## Rb2Zn2OSe2 [C2/m], -1% uniaxial strain along [100]
DD-r²SCANH results
computed smallest direct gap: 3.965 eV

## ordered GaTe0.5Se0.5 [P-6m2]
HSE06+D3 results
computed smallest direct gap: 1.000 eV
experimental value: GaTe0.5Se0.5 (alloy, monoclinic, C2/m): band gap 1.8 eV (nanostructure, photoluminescence)

## 2H-silicon carbide, +4.5% shear strain between [11-20] and [1-100]
DD-RSH-CAM results
computed smallest direct gap: 5.194 eV
experimental value: unstrained SiC (3C, F-43m): smallest direct gap 6.0 eV (298 K)

## wurtzite boron phosphide, +0.75% biaxial strain in the (11-20) plane
r2SCAN results
computed smallest direct gap: 2.831 eV
experimental value: BP (F-43m): smallest direct gap 4.25 eV (film, photo- and electroreflectance)